crystal, symmetry, functional, average volume per atom [Å³ per atom], measured
Mg2GeO4, Pbam, MACE-MPA-0+D3(BJ) (machine-learned potential), 9.9, Mg2GeO4 (Fd-3m): volume = 10.01 Å³/atom (diffraction)